Computed values

Calculations on a neutral hydrogen self-interstitial in BeH₂ (I4̄2d) (48 atoms/cell) with HSE06 yield a calculated width of the largest electronic gap close to E_F of 3.268 eV and a calculated E_LUMO − E_HOMO of 0.000 eV.
With r2SCAN50, we obtain for Hg₃ZrSe₂Cl₆ (P2₁/c) a calculated width of the largest electronic gap close to E_F of 6.602 eV and a calculated E_LUMO − E_HOMO of 6.602 eV.
When BiNbO4 (P-1) is measured, the optical gap is 3.36 eV (at an unstated temperature, by diffuse reflectance, on a polycrystal). Calculations on a substitutional hafnium impurity at the niobium site (site 2 of 2) in triclinic BiNbO₄ (substitution level 1/4) with r2SCAN+D3(BJ)-ATM yield a calculated width of the largest electronic gap close to E_F of 2.316 eV and a calculated E_LUMO − E_HOMO of 0.146 eV.
With r²SCAN, we obtain for a substitutional copper impurity at the manganese site in MnSnF₆ (P1̄) (substitution level 1/4) (remark: doubtful) a calculated width of the largest electronic gap close to E_F of 1.800 eV.
With HSE06, we obtain for a substitutional tin impurity at the arsenic site (site 2 of 2) in In₇P₃As₄ (R3) (substitution level 1/8) a calculated width of the largest electronic gap close to E_F of 0.400 eV and a calculated E_LUMO − E_HOMO of 0.000 eV.
Calculations on RbAgZnSe₂ (C2/m) with DD-r2SCANH yield a calculated width of the largest electronic gap close to E_F of 3.139 eV and a calculated E_LUMO − E_HOMO of 3.139 eV.
Calculations on GaAl7P8 (P-42m) with PBEsol+D3(BJ) yield a calculated width of the largest electronic gap close to E_F of 1.462 eV and a calculated E_LUMO − E_HOMO of 1.462 eV.
When Sb2SeTe2 (alloy, R-3m) is measured, the band gap is 0.24 eV (300 K, infrared transmission). Calculations on Sb₂SeTe₂ (P1̄) with PBE0 (remark: doubtful) yield a calculated width of the largest electronic gap close to E_F of 0.483 eV and a calculated E_LUMO − E_HOMO of 0.483 eV.
Calculations on K₂RuF₂Cl₄ (C2/m) with LC-ωPBE yield a calculated width of the largest electronic gap close to E_F of 8.286 eV, a calculated E_LUMO − E_HOMO of 8.286 eV and a maximum atom-resolved spin moment of 1.390 μ_B.
Calculations on a neutral vacant hydrogen site in Mg₂FeH₆ (Fm3̄m) (36 atoms/cell) with LDA (remark: doubtful) yield a calculated width of the largest electronic gap close to E_F of 0.362 eV.
In the lab, SiSe2 (phase not stated) shows a band gap of 2.4 eV. Calculations on SiSe₂ (P2₁/c) with sX-LDA yield a calculated width of the largest electronic gap close to E_F of 2.566 eV and a calculated E_LUMO − E_HOMO of 2.566 eV.
Calculations on a substitutional tin impurity at the indium site in InPS₂Se₂ (P1) (substitution level 1/6) with BEEF-vdW yield a calculated width of the largest electronic gap close to E_F of 1.094 eV and a calculated E_LUMO − E_HOMO of 0.000 eV.